Simulation summary

According to PBEsol, monoclinic AgZn2GaO4 (P2/m) (+2.4% uniaxial strain along [001]) has a mean electron mass of 0.38 m_e.
According to PBE, tetragonal ordered Fe3Ge0.5Si0.5 (P4/mmm) (+2% biaxial strain in the (001) plane, other dimensions held) has a theoretical band gap of 0.0 eV.
According to PBEsol, gray tin (Sn) (at 2 GPa) has a density of states at the Fermi level of 0.044 states/eV per atom.
At the PET-MAD-S 1.6 (machine-learned potential) level, Cd2Zn2Se3Te (Pmm2) (+2.4% shear strain between [001] and [010]) shows an energy relative to the unstrained cell of 1.309 meV/atom and a shear stress of 0.637 GPa.
At the MACE-MPA-0 (machine-learned potential) level, orthorhombic PtNiSi2 (Pmn21) shows an energy of formation of -0.6 eV/atom.
At the PBEsol+SOC level, a sheet of HfTaSe4 shows a work function of 4.9 eV.
At the rev-vdW-DF2 level, marcasite-type RuSb2 (Pnnm) (-2% biaxial strain in the (001) plane) shows a volume of 22 Å³/atom. In the lab, unstrained RuSb2 (Pnnm) shows a volume of 21.05 Å³/atom (diffraction).
According to vdW-DF-C09, hexagonal ordered InSe0.5S0.5 (P-6m2) has a volume of 28 Å³/atom.
At the r2SCAN level, β-Si3N4 shows a mean electron mass of 0.50 m_e. In experiments on Si3N4 (amorphous), the electron mass is 0.5 m_e (film, approximate value).
At the MACE-MPA-0 (machine-learned potential) level, trigonal Ba3ZrHf2O9 (P-3m1) shows a bulk modulus of 156 GPa.
At the PBE level, tetrataenite (NiFe) (at 20 GPa) shows a volume of 10 Å³/atom. Experimentally, NiFe (P4/mmm) at ambient pressure has a volume of 11.49 Å³/atom (diffraction).
At the PBE level, L11 NiCu (R-3m) (remark: doubtful) shows a density of states within about 0.2 eV of the Fermi level of 0.841 states/eV per atom.
According to PBEsol, monoclinic CoNi3Ge2Si2 (Pm) (+1.2% biaxial strain in the (001) plane) has a lattice constant a of 5.351 Å, a lattice constant b of 3.299 Å, a lattice constant c of 5.663 Å, a density of 7.250 g/cm³, a mean distance to the nearest neighbour of 2.296 Å and a shortest distance from Ge to its first shell of neighbours of 2.318 Å.
At the GFN1-xTB (tight binding) level, GaAs shows a Vickers hardness (empirical estimate) of 4.425 GPa, a longitudinal speed of sound in a polycrystal of 4.367 km/s, a transverse speed of sound in a polycrystal of 2.425 km/s and an elastic Debye temperature of 278.4 K. As measured, it has a Knoop hardness of 7.5 GPa (sphalerite, single crystal, 25 g load, varies with orientation), a longitudinal speed of sound of 5150 m/s, a transverse speed of sound of 3.35 km/s (300 K) and a Debye temperature of 344 K (cubic).
According to PET-OMat-S (machine-learned potential), Hf2ZrTiN4 (Cm) (+1.6% biaxial strain in the (001) plane) has an energy relative to the unstrained cell of 8.182 meV/atom and a mean in-plane stress, positive in tension of 7.090 GPa.
According to LDA, rhombohedral Fe3Co3Si2 (R3m) (+1% biaxial strain in the (0001) plane) has a volume of 10 Å³/atom.
At the SevenNet-0 (machine-learned potential) level, hexagonal WRh (P-6m2) shows a lowest optical phonon at the zone centre (negative if imaginary) of 86.72 cm⁻¹.
At the SevenNet-l3i5 (machine-learned potential) level, tetragonal PdS2 (I41/amd) shows a volume of 22 Å³/atom. As measured, PdS2 (Pbca) has a volume of 18.99 Å³/atom (diffraction).
At the HSE06 level, monoclinic InGaAlN3 (P21) shows a theoretical smallest direct gap of 2.916 eV.
According to HSE06+D3(BJ), an atomically thin sheet of GaI3 (on the lattice of InI3) has an electron affinity of 4.8 eV.
According to LDA, tetragonal SnAl2HfO6 (P4/mmm) has a theoretical band gap of 1.7 eV.
According to LDA, cubic MoNi2Al (Fm-3m) has a density of states within about 0.2 eV of the Fermi level of 0.829 states/eV per atom and a mean Fermi velocity of 3.264 10⁵ m/s.
According to PBE, CsCoCl3 (P63/mmc) (at 1 GPa) has a lattice constant a of 7.226 Å, a lattice constant c of 5.869 Å, a density of 3.732 g/cm³, a mean distance to the nearest neighbour of 2.664 Å and a mean distance from the Co site to its 6 nearest neighbours of 2.426 Å. Experiment gives CsCoCl3 (P63/mmc) at ambient pressure a = 7.202, c = 6.032 Å (diffraction).
According to RPBE, tetragonal RhCoAl2 (P4/mmm) (-1.5% uniaxial strain along [100]) has a lowest optical phonon at the zone centre (negative if imaginary) of 164.9 cm⁻¹.